compound & space group & system & functional & result & observed \\
\hline
MoGe & P2$_{1}$3, #198 & - & DFT (r2SCAN) & shear modulus 116 GPa; Young's modulus 292 GPa & - \\
rhombohedral GeSe & - & - & r2SCAN+D4 & volume 23.2 Å³/atom & GeSe (Pnma): volume = 22.91 Å³/atom (diffraction) \\
beta-Mn-type Mo$_{3}$Al$_{2}$C & - & (210) face & DFT (LDA) & work function 4.56 eV & - \\
antiperovskite La$_{3}$AlN & Pm$\bar{3}$m, #221 & - & DFT (r2SCAN) & highest zone-centre line's slope with pressure 7.67 cm⁻¹ per GPa; highest zone-centre line's Grüneisen parameter 1.75; least Grüneisen parameter of a zone-centre line above 50 cm⁻¹ -0.62; bulk modulus under hydrostatic pressure 69 GPa; highest vibration at Γ, without the longitudinal shift 303 cm⁻¹ & - \\